Simulation summary

Within PET-OMat-S (machine-learned potential), cubic V3Si (+3% biaxial strain parallel to (001)) is found to have a volume of 13.4 A^3/atom. When unstrained V3Si (Pm-3n) is measured, the volume is 13.03 Å³/atom (diffraction).
WNbTe4 (space group P-6m2) was studied in rev-vdW-DF2, where its volume equals 26.0 A^3/atom.
Within PBEsol, a nanosheet of HfPt3Se8 (isotropic in-plane strain of +1.6%) is found to have a theoretical direct band gap of 0.909 eV.
alpha-Si3N4 (-2.25% biaxial strain parallel to (0001)) was studied in PBEsol, where its hole effective mass (harmonic mean over directions) equals 1.520 m₀ and its mean biaxial stress (tension positive) equals -10.96 GPa.
GaAlNP (space group Pmm2) was studied in rev-vdW-DF2 (remark: doubtful), where its density of states N(E) averaged over approximately E_F ± 0.2 eV equals 0.037 states/eV per atom.
Within PBE0@PBE, YTaO4 (space group P-4m2) is found to have a theoretical energy band gap of 5.04 eV. As measured, YTaO4 (phase not stated) has an optical gap of 5.2 eV (luminescence excitation spectrum).
Within PBEsol, Cd3ZnTe2Se2 (space group Pm) (-1.5% biaxial strain parallel to (001)) is found to have a hole effective mass (harmonic mean over directions) of 0.159 m₀, a strain energy per atom of 3.246 meV/atom and a mean biaxial stress (tension positive) of -1.115 GPa.
Within MACE-MPA-0 (machine-learned potential), Ag7CuNi4Sn4 (space group Pm) (remark: without LO-TO splitting) is found to have a top zone-centre optical mode of 186 cm^-1.